## rock salt europium sulfide
optB86b-vdW results
spin moment at the Eu site: 6.69 Bohr magnetons

## LaRu4P12 (Im-3)
DFT (PBE) results
cell volume per atom: 16 A^3/atom

## CoGa2O4 (Imma)
LAK results
lattice constant a: 5.837 Å
b-axis length: 5.983 Å
c: 8.456 Å

## Ag5CsTe3 (P42/mnm)
r2SCAN+rVV10 results
cell volume per atom: 27 A^3/atom
observed: volume = 27.51 Å³/atom (diffraction)

## GaAs (gallium arsenide)
MS2 results
longitudinal sound velocity: 5.01 km s⁻¹
shear-wave speed: 2.98 km s⁻¹
T_D: 345 K
observed: longitudinal speed of sound = 5.09 km/s (298 K), transverse speed of sound = 3.35 km/s (300 K), Debye temperature = 360 K (zinc blende, calorimetric)

## fluorite-type strontium chloride (Fm-3m)
r2SCAN0 results
elastic stiffness constant C33: 75.5 GPa
elastic stiffness constant C44: 10.3 GPa
elastic stiffness constant C66: 10.3 GPa
observed: C44 = 9.72 GPa (195 K, ultrasonic pulse echo)

## SrBi2O6 (P-31m)
rev-vdW-DF2 results
calculated band gap: 1.1 eV
observed: optical gap = 2.0 eV (diffuse reflectance)

## Sn2Rh (I4/mcm)
DFT (PBE) results
lattice constant a: 6.495 Å
c: 5.761 Å
observed: a = 6.41, c = 5.656 Å (C16, phase stable above 500 C)

## CaZnOS (P63mc)
hybrid DFT (HSE06) results
formation energy per atom: -2.0 eV/atom

## K3B6O10Br (R3m), r2SCAN-optimized structure
r2SCANh results
calculated band gap: 6.6 eV

## cubic Laves phase Al2Ca
rVV10 results
elastic stiffness constant C33: 115 GPa
elastic stiffness constant C44: 41.4 GPa
elastic stiffness constant C66: 41.4 GPa

## B2 AuY (Pm-3m)
hybrid DFT (HSE06) results
formation energy per atom: -0.9 eV/atom

## scacchite (manganese(II) chloride) (R-3m)
revPBE+D3 results
remark: D3 may have made this false
formation energy per atom: -1.3 eV/atom
observed: formation enthalpy = -481.3 kJ/mol, or -1.663 eV/atom (298 K)

## tetragonal silver gallium sulfide
DFT-LDA results
remark: of the electrons alone, at long wavelengths
refractive index (RI): 2.79
optical birefringence: 0.0329
observed: refractive index = 2.32 (chalcopyrite), size of the birefringence = 0.053 (single crystal, negative (ne < no))

## TmNi2B2C (thulium nickel borocarbide) (I4/mmm)
rev-vdW-DF2 results
formation energy per atom: -0.6 eV/atom

## α-germanium monosulfide, based on the r²SCAN-rVV10 crystal structure
HSE06 with spin-orbit coupling results
calculated band gap: 1.7 eV
observed: band gap = 1.7 eV (orthorhombic distorted rocksalt)

## rhombohedral Bi (R-3m)
r2SCAN+D3 results
cell volume per atom: 36 A^3/atom
observed: volume = 35.38 Å³/atom (diffraction)

## niter (potassium nitrate)
PBE0 results
lattice constant a: 6.565 Å
b-axis length: 5.443 Å
c: 9.215 Å
observed: a = 5.41 Å (oP20, on the paper's own axes)

## rock salt lead selenide, structure relaxed with r2SCAN+D4
DFT (r2SCAN) results
remark: of the electrons alone, at long wavelengths
refractive index (RI): 4.17
optical birefringence: 0.000
observed: refractive index = 4.69 (long-wavelength limit, n infinity)

## CdCs2Ge3S8 (P212121)
optB86b-vdW results
formation energy per atom: -0.8 eV/atom

## stibnite (antimony trisulfide)
r2SCAN+D3 results
static relative permittivity: 68
observed: static permittivity = 180 (stibnite, along c, 298 K, eps33, at 1 kHz)

## tetragonal spinel manganese(II,III) oxide
revTPSS results
spin moment at the Mn site: 3.78 Bohr magnetons
observed: ordered moment = 3.64 μB (hausmannite, for Mn, 4.7 K, octahedral B site)

## CsCl-type CdTm (Pm-3m)
r2SCAN0 results
T_D: 233 K

## Tl3VS4 (thallium vanadium sulfide) (I-43m)
HSEsol results
formation energy per atom: -0.6 eV/atom

## B20 RuGe
optB88-vdW results
formation energy per atom: -0.2 eV/atom

## Sn3CdCs2Se8 (P212121)
r2SCANh results
lattice constant a: 8.042 Å
b-axis length: 13.180 Å
c: 18.718 Å
observed: a = 7.934, b = 12.734, c = 18.539 Å (293 K, diffraction, on the paper's own axes)

## Cd4As2Br3 (Pa-3)
BLYP results
lattice constant a: 13.296 Å
observed: a = 12.625 Å (150 K, diffraction)

## InAs (indium arsenide)
MS2 results
TO(Γ) frequency: 209 1/cm
observed: zone-centre TO phonon = 220 cm⁻¹ (zincblende)

## α-bismuth triborate (C2)
MS2 results
elastic stiffness constant C33: 128 GPa
elastic stiffness constant C44: 10.4 GPa
elastic stiffness constant C66: 71.0 GPa

## Mn2CaO4 marokite
r2SCAN+D4 results
longitudinal sound velocity: 7.07 km s⁻¹
shear-wave speed: 4.11 km s⁻¹
T_D: 611 K

## Pd2Si (palladium silicide) (P-62m)
BEEF-vdW, with its ensemble's spread results
formation energy per atom: -0.6 eV/atom
observed: formation enthalpy = -240.2 kJ/mol

## RbTi2(PO4)3 (R-3c)
B3LYP results
shear modulus (isotropic average): 63.5 GPa
E_iso: 163 GPa
isotropic transverse contraction ratio: 0.288
elastic stiffness constant C11: 184 GPa
elastic stiffness constant C12: 75.1 GPa
elastic stiffness constant C13: 105 GPa